First-principles data

compound, symmetry, system, functional, remark, theoretical least direct gap [eV], experimental value
CuB2O4, I-42d, -, HSEsol, -, 3.70, optical gap = 3.8 eV (onset of charge-transfer absorption; weaker crystal-field absorption at 1.35-2.5 eV)
orthorhombic KNb3O8, No. 63, -, HSE06, -, 4.36, -
olivine Cd2GeO4, -, -, B3LYP, -, 3.01, -
orthorhombic Ba4B11O20F, No. 36, -, AM05, -, 5.14, -
claudetite (As2O3), P21/c, -, HSE06+D3, -, 5.26, band gap = 4.0 eV (monoclinic)
orthorhombic Ba2YCu4O8, No. 65, -, HSE06+D3, -, 1.26, -
rhombohedral CsIO3, No. 160, at the r2SCAN geometry, HSE06, -, 4.30, band gap = 4.2 eV (powder)
Ag3CuS2, I41/amd, on the r2SCAN structure, LC-ωPBE, -, 5.63, "band gap = 1.05 eV (room-temperature tetragonal, powder, 300 K, diffuse reflectance)"
calcite-type VBO3, R-3c, -, MS2, -, 1.02, -
ThOSe, P4/nmm, on the r2SCAN structure, DD-r2SCANH with spin-orbit coupling, -, 1.72, "band gap = 1.65 eV (single crystal, single-crystal optical absorption)"
trigonal Te, P3121, -, r²SCAN, -, 0.53, band gap = 0.33 eV (0 K)
rhombohedral Sb2Te3, R-3m, on the r2SCAN+rVV10 structure, PBE0, -, 0.91, -
monoclinic SnGeS3, No. 14, -, r2SCANh, -, 2.55, band gap = 2.23 eV
antifluorite Rb2S, Fm-3m, -, B3LYP, -, 3.46, -
HoFeO3 perovskite, -, -, r2SCANh, 4f levels left out, 3.06, "band gap = 2.07 eV (orthorhombic GdFeO3-type perovskite, powder, 300 K, UV-Vis-NIR absorption)"
dolomite CaMg(CO3)2, No. 148, -, vdW-DF2, -, 5.41, -
trigonal CaZn2P2, No. 164, at the r2SCAN geometry, B3LYP, -, 2.20, -
galena (PbS), -, based on the r²SCAN-rVV10 crystal structure, HSE06 with spin-orbit coupling, -, 0.30, "smallest direct gap = 0.41 eV (rocksalt, 300 K)"
corundum-type Rh2O3, -, -, HSE06+D3, -, 2.76, "Rh2O3 (III, Pbca): band gap = 1.2 eV"
trigonal ZrSeS, No. 156, based on the r²SCAN-rVV10 crystal structure, QSGW, -, 2.46, -
hexagonal Zn2Mo3O8, No. 186, using the r2SCAN+U-optimized structure, G0W0@PBE, -, 2.76, "smallest direct gap = 1.9 eV (single crystal, photoelectrochemical photocurrent spectrum)"
orthorhombic PdS2, No. 61, -, HSE06, -, 2.40, -
rhombohedral Ag5IO6, No. 167, -, "HSE06, corrected for spin-orbit coupling", -, 1.18, band gap = 1.4 eV (optical)
cubic Sr(NO3)2, No. 205, -, HSE06, -, 5.98, -